- D019 GaFe3, (10-10) face, film thickness 4.4 Å: HSEsol density of states N(E) averaged over approximately E_F ± 0.2 eV 0.433 states/eV per atom, spin polarisation of the electronic states near the Fermi level -7.21 %, highest spin magnetic moment among all atomic sites 2.936 Bohr magnetons
- tetragonal ZrNb2Al4 intermetallic (space group I4/mmm): r2SCAN meta-GGA density of states N(E) averaged over approximately E_F ± 0.4 eV 0.396 states/eV per atom
- monoclinic magnesium scandium nitride MgSc5N6 (space group C2/m): HSE06 hybrid DFT density of states N(E) averaged over approximately E_F ± 0.4 eV 0.271 states/eV per atom
- β-FeBiO3 (space group Pnma): r2SCAN meta-GGA (remark: not the ground state) V/N 12.1 Å³ per atom [measured: FeBiO3 (R3c): volume = 12.47 Å³/atom (295 K, diffraction)]
- tetragonal strontium palladium silicide SrPd2Si2 (space group I4/mmm), (100) face, film thickness 10.7 Å: r2SCAN meta-GGA workfunction 3.76 eV
- orthorhombic Zn2La2SiGe (space group C2221): HSE06 hybrid DFT computed band gap 0.00 eV
- Mg4Ag4Bi3Sb (space group I4mm): MACE-MPA-0 (machine-learned potential) V/N 23.6 Å³ per atom
- orthorhombic Ag2CuAl4 intermetallic (space group Imm2), neutral aluminum monovacancy (next to 2 Ag and 10 Al), supercell size: 35 atoms, reference: pure elements: DFT (PBEsol) formation energy 0.57 eV
- monoclinic ZnCd7S2Se6 (space group Pm), substitutional arsenic impurity at the sulfur site (next to 3 Cd and 1 Zn), on 1 of 4 sublattice sites: HSE06 hybrid DFT computed highest occupied to lowest unoccupied eigenvalue gap 0.000 eV, total spin moment per cell 1 Bohr magnetons, highest spin magnetic moment among all atomic sites 0.315 Bohr magnetons
- Fe4Al3 intermetallic, (001) film, thickness ≈ 10 Å, indexed as {100} in the underlying cubic cell, Si substituted for the outermost Al: PBEsol+SOC workfunction 4.48 eV
- hexagonal ZrNiAl intermetallic (space group P-62m), (10-10) face, film thickness 11.8 Å: r2SCAN meta-GGA workfunction 3.69 eV
- monoclinic magnesium gold indium germanide Mg3Au2InGe3 (space group Cm): HSE06 hybrid DFT computed band gap 0.00 eV
- orthorhombic CaYIr2Ga intermetallic (space group Imm2): r2SCAN+D3(BJ) density of states N(E) averaged over approximately E_F ± 0.2 eV 0.513 states/eV per atom
- tetragonal magnesium cadmium telluride MgCd5Te6 (space group P-4m2): DD-PBE0 computed largest E_g near the Fermi energy 1.650 eV, computed highest occupied to lowest unoccupied eigenvalue gap 1.650 eV
- YFe4Si2 (space group P42/mnm), (100) surface, 7.0 Å film: HISS magnetic moment per atom 1.44 μB per atom
- triclinic Zr6B2CS3 (space group P-1), neutral hydrogen interstitial, supercell size: 36 atoms, reference: pure elements: SevenNet-l3i5 (machine-learned potential) formation energy 0.12 eV